Calculated properties

B2PAs [I-42d], +1.6% uniaxial strain along [001] by HSE06 → average lateral strain -0.283 %
TaVO5 [#26] by TPSS → calculated band gap E_g 1.8 eV
BaBi2 [#11] by MACE-MPA-0 (machine-learned potential) → incompressibility 31 GPa
carbon diselenide [#64] by r2SCAN+rVV10 → cell volume per atom 28 Å3/atom
SnNi3S4 [#215] by GAM → ν (Hill average) 0.285, polycrystalline longitudinal sound velocity 3.503 km/s, transverse sound velocity v_t of the polycrystalline aggregate 1.921 km/s, Debye temperature from elastic constants 238.9 K
Al2TaC2 [#15] by AM05 (remark: doubtful: it includes the strain energy of another functional's geometry) → heat of formation 0.1 eV atom⁻¹
NbCu2CoAl2 [#51] by HSE06 → cell volume per atom 13 Å3/atom
PbMg2Cl6 [#162], shear strain of +1.12% between the [1-100] and [11-20] directions by r2SCAN → calculated band gap E_g 4.7 eV
BaPbIrGe2 [I4mm] by vdW-DF2 → average DOS within approximately ±0.2 eV of the Fermi level 0.471 states/eV per atom
Na2AgTlF6 [#146] by HSE06 → average electron effective mass 0.60 mₑ
TiSHCl [#160] by DSH → calculated minimum vertical band gap 2.662 eV, median optical transition energy 5.688 eV
Cu2CdSiO4 [#40] by r2SCAN → ρ 5.729 g/cm³, mean nearest-neighbour distance 1.813 angstrom, cell parameter a 5.719 angstrom, lattice parameter b 5.792 angstrom, c-axis lattice parameter 11.61 angstrom, average distance from the O site to its first coordination shell 1.981 angstrom
ditungsten boride [#140], uniaxial [001] strain of -2.25%, laterally clamped by TPSS → average DOS within approximately ±0.2 eV of the Fermi level 0.582 states/eV per atom
Co3Cu4 [#160] by PET-OMat-S (machine-learned potential) → Hill-averaged shear modulus G_H 65.93 GPa, VRH Young's modulus 174.2 GPa, elastic tensor component C11 285.4 GPa, elastic tensor component C12 123.6 GPa, elastic tensor component C13 89.88 GPa, elastic tensor component C33 285.5 GPa
La4Bi3Te [#13], +1% (100) biaxial strain by HSE06 → calculated band gap E_g 0.0 eV
Mo3WO12 [Cm], +1% biaxial strain in the (001) plane by GW (G0W0 from HSE06) → calculated minimum vertical band gap 3.720 eV
NbCo4B2 [#65], treated as non-magnetic by HSE06 → average DOS within approximately ±0.2 eV of the Fermi level 0.567 states/eV per atom
Zr2MoSiC4 [#156] by MACE-MPA-0 (machine-learned potential) → elastic tensor component C44 26.08 GPa, ν (Hill average) 0.387, polycrystalline longitudinal sound velocity 6.390 km/s, transverse sound velocity v_t of the polycrystalline aggregate 2.742 km/s, Debye temperature from elastic constants 381.3 K
C10H10Cl2N2Pd [#12] by rev-vdW-DF2 → calculated band gap E_g 2.2 eV
Ti2WCN2 [I4mm], at 8 GPa by PBEsol → average DOS within approximately ±0.4 eV of the Fermi level 0.399 states/eV per atom
C4H12Br4FeN [#216] by rVV10 → cell volume per atom 15 Å3/atom
LaPdSn4 [#63] by BLYP (remark: doubtful: it includes the strain energy of another functional's geometry) → heat of formation -0.3 eV atom⁻¹
C3Cl6 [#2] by HSE06+D3(BJ) (remark: doubtful) → average electron effective mass 2.21 mₑ
NpSbS [#129] by r2SCAN → net magnetic moment μ 1.3 Bohr magnetons per atom
Hf5In2N3 [#166] by r2SCAN → cell volume per atom 16 Å3/atom
SrAg4Ge3 [#123] by r2SCAN → average DOS within approximately ±0.2 eV of the Fermi level 0.350 states/eV per atom
NbSn3S2Se6 [#10], uniaxial strain ∥ [001]: -1% by r2SCAN+rVV10 → calculated band gap E_g 0.0 eV
WMo2S2Se4 [Cm] by rev-vdW-DF2 → heat of formation -0.8 eV atom⁻¹
NbCu2 [Immm] by WC (remark: doubtful) → average DOS within approximately ±0.2 eV of the Fermi level 0.543 states/eV per atom, average band velocity magnitude at E_F 3.880 10⁵ m/s
chalcopyrite silver indium telluride, at 4 GPa by HSE06 → calculated band gap E_g 1.2 eV; vs measured: AgInTe2 (I-42d) at ambient pressure: band gap = 0.96 eV
double perovskite Ba2MnWO6 [Fm-3m] by PBEsol (remark: not the ground state; without LO-TO splitting) → highest phonon wavenumber at q = 0 (without LO–TO splitting) 755 cm⁻¹; vs measured: highest zone-centre phonon = 810 cm⁻¹ (powder, Raman)
Mg3PtAg2 [#123] by SevenNet-0 (machine-learned potential) → Hill-averaged shear modulus G_H 14.44 GPa, VRH Young's modulus 40.68 GPa, elastic tensor component C11 82.86 GPa, elastic tensor component C12 78.79 GPa, elastic tensor component C13 68.24 GPa, elastic tensor component C33 77.42 GPa